First-principles data

Calculations on the lead germanide PbGe15 (P3m1, #156) with PET-OMat-S (machine-learned potential) yield an arithmetic mean of the Voigt and Reuss shear moduli of 33.86 GPa, a Hill Young's modulus EH of 82.94 GPa, a stiffness matrix element C11 of 96.80 GPa, a stiffness matrix element C12 of 28.55 GPa, a stiffness matrix element C13 of 22.57 GPa and a stiffness matrix element C33 of 111.4 GPa.
With MACE-MPA-0 (machine-learned potential), we obtain for the lanthanum scandium gallium oxide La2ScGaO6 (P4/mmm, #123) an arithmetic mean of the Voigt and Reuss shear moduli of 90.68 GPa, a Hill Young's modulus EH of 231.1 GPa, a stiffness matrix element C11 of 291.5 GPa, a stiffness matrix element C12 of 125.0 GPa, a stiffness matrix element C13 of 99.61 GPa and a stiffness matrix element C33 of 304.2 GPa.
Calculations on Ge2Si (Cmcm) with DFT (PBEsol) yield an arithmetic mean of the Voigt and Reuss shear moduli of 50.02 GPa and a Hill Young's modulus EH of 121.8 GPa.
With PET-OMat-S (machine-learned potential), we obtain for BaNdV2O5 (P4/mmm) an arithmetic mean of the Voigt and Reuss shear moduli of 63.05 GPa, a Hill Young's modulus EH of 162.8 GPa, a stiffness matrix element C11 of 233.5 GPa, a stiffness matrix element C12 of 143.1 GPa, a stiffness matrix element C13 of 70.89 GPa and a stiffness matrix element C33 of 171.5 GPa.
Calculations on the tantalum niobium carbide TaNb2C3 (C2/m, #12) with PET-OMat-S (machine-learned potential) yield an arithmetic mean of the Voigt and Reuss shear moduli of 132.9 GPa, a Hill Young's modulus EH of 345.0 GPa, a VRH Poisson's ratio of 0.298, a longitudinal acoustic velocity (polycrystalline average) of 6.854 km s⁻¹, a polycrystalline shear wave velocity of 3.677 km s⁻¹ and a ΘD (elastic) of 544.1 K.
Calculations on BiSb3Se2Te4 (R3m, #160) with PET-OMat-S+D3(BJ) (machine-learned potential) yield an arithmetic mean of the Voigt and Reuss shear moduli of 16.77 GPa and a Hill Young's modulus EH of 42.22 GPa.
Calculations on tritin tetranitride (I-43d, #220) with DFT (PBE) yield an arithmetic mean of the Voigt and Reuss shear moduli of 43.66 GPa, a Hill Young's modulus EH of 111.1 GPa, a total energy with respect to the P63/m structure of 22.62 meV/atom, a VRH Poisson's ratio of 0.273 and a Vickers hardness (empirical model) of 6.593 GPa. In the lab, Sn3N4 (Fd-3m) shows a nanoindentation hardness of 13 GPa (polycrystal, load 0.003 N, nanoindentation). In the lab, Sn3N4 (γ, spinel, Fd-3m) shows a shear modulus of 64 GPa (nanoindentation).
With PET-OMAD-S (machine-learned potential), we obtain for the yttrium gallium sulfide YGaS3 (R3c, #161) (0.5 GPa) an arithmetic mean of the Voigt and Reuss shear moduli of 23.76 GPa, a Hill Young's modulus EH of 63.78 GPa, a stiffness matrix element C11 of 115.5 GPa, a stiffness matrix element C12 of 63.11 GPa, a stiffness matrix element C13 of 50.08 GPa and a stiffness matrix element C33 of 73.47 GPa.
Calculations on CdZnS2 (P-4m2) (on the lattice of CdZnSe2) with DFT-LDA yield an arithmetic mean of the Voigt and Reuss shear moduli of 26.75 GPa, a Hill Young's modulus EH of 65.16 GPa, a stiffness matrix element C11 of 77.96 GPa, a stiffness matrix element C12 of 9.47 GPa and a stiffness matrix element C13 of 26.66 GPa.
Calculations on Al3PAsSb (P3m1, #156) with MACE-MPA-0 (machine-learned potential) yield an arithmetic mean of the Voigt and Reuss shear moduli of 31.43 GPa, a Hill Young's modulus EH of 82.34 GPa, a stiffness matrix element C11 of 118.8 GPa, a stiffness matrix element C12 of 49.20 GPa, a stiffness matrix element C13 of 45.55 GPa and a stiffness matrix element C33 of 131.6 GPa.
Calculations on Mg3Cu5S7Se (P3m1, #156) with MACE-MPA-0 (machine-learned potential) yield an arithmetic mean of the Voigt and Reuss shear moduli of 16.68 GPa, a Hill Young's modulus EH of 45.81 GPa, a stiffness matrix element C11 of 86.42 GPa, a stiffness matrix element C12 of 52.19 GPa, a stiffness matrix element C13 of 41.80 GPa and a stiffness matrix element C33 of 97.34 GPa.
With PET-OMat-S (machine-learned potential), we obtain for ordered Ta0.5Nb0.5Bi (Cm, #8) an arithmetic mean of the Voigt and Reuss shear moduli of 31.55 GPa, a Hill Young's modulus EH of 86.38 GPa, a VRH Poisson's ratio of 0.369, a longitudinal acoustic velocity (polycrystalline average) of 3.514 km s⁻¹, a polycrystalline shear wave velocity of 1.601 km s⁻¹ and a ΘD (elastic) of 188.0 K.
Calculations on GeSSe (Cc, #9) with PET-OMAD-S (machine-learned potential) yield an arithmetic mean of the Voigt and Reuss shear moduli of 14.18 GPa, a Hill Young's modulus EH of 33.95 GPa, a VRH Poisson's ratio of 0.197, a longitudinal acoustic velocity (polycrystalline average) of 3.046 km s⁻¹, a polycrystalline shear wave velocity of 1.871 km s⁻¹ and a ΘD (elastic) of 210.0 K.
Calculations on boron nitride (P-6m2, #187) with DFT-LDA yield an arithmetic mean of the Voigt and Reuss shear moduli of 105.3 GPa, a Hill Young's modulus EH of 257.5 GPa and a VRH Poisson's ratio of 0.223. When BN (cubic (c-BN), F-43m) is measured, the shear modulus is 405 GPa. When BN (cubic, F-43m) is measured, the Poisson's ratio is 0.15. When BN (hexagonal, P63/mmc) is measured, the Young's modulus is 84 GPa (ceramic, hot-pressed, parallel direction).
Calculations on the Li-Mg-Bi compound Li2MgBi (P4/mmm, #123) with PET-OMAD-S (machine-learned potential) yield an arithmetic mean of the Voigt and Reuss shear moduli of 28.15 GPa, a Hill Young's modulus EH of 64.72 GPa, a stiffness matrix element C11 of 75.21 GPa, a stiffness matrix element C12 of 17.17 GPa, a stiffness matrix element C13 of 10.40 GPa and a stiffness matrix element C33 of 55.21 GPa.
With PET-OMAD-S (machine-learned potential), we obtain for Ga4NP2Sb (P-4m2, #115) an arithmetic mean of the Voigt and Reuss shear moduli of 38.96 GPa, a Hill Young's modulus EH of 101.3 GPa, a stiffness matrix element C11 of 135.9 GPa, a stiffness matrix element C12 of 58.22 GPa, a stiffness matrix element C13 of 64.09 GPa and a stiffness matrix element C33 of 119.0 GPa.